Cr6NiPt in Pm-3 by DFT (LDA) -> V/N 11.4 Å³ per atom
BW2 in I4/mcm, at 9 GPa by r2SCAN+SOC -> V/N 12.0 Å³ per atom; vs observed: BW2 (I4/mcm) at ambient pressure: volume 12.26 Å³/atom (diffraction)
Pb4Se4SnTe in R3m by PET-OMAD-S (machine-learned potential) -> V/N 29.0 Å³ per atom
Mn4Be3S6Se in R3m by DFT-r2SCAN -> V/N 19.2 Å³ per atom
AgIr3Ti8 in P4/mmm by DFT-PBEsol -> V/N 15.4 Å³ per atom
As6BiK3Se12 in P-3 by DFT-r2SCAN -> V/N 30.1 Å³ per atom
AuCs4O2RbSe in P4/mmm by SevenNet-l3i5 (machine-learned potential) -> V/N 38.0 Å³ per atom
Ba2PtFeZn6 in Fm-3m, at 2 GPa by DFT-PBEsol -> V/N 21.2 Å³ per atom
AsCaRh in P213 by SevenNet-0 (machine-learned potential) -> V/N 21.9 Å³ per atom
AlCu6La2 in P-3m1 by DFT-r2SCAN -> V/N 17.4 Å³ per atom
Ag3GaSn4Sr2 in P-4m2 by PET-MAD-S 1.6 (machine-learned potential) -> V/N 25.5 Å³ per atom
InNi3 in P63/mmc, -2.4% uniaxial strain along [0001] by DFT-r2SCAN -> V/N 12.6 Å³ per atom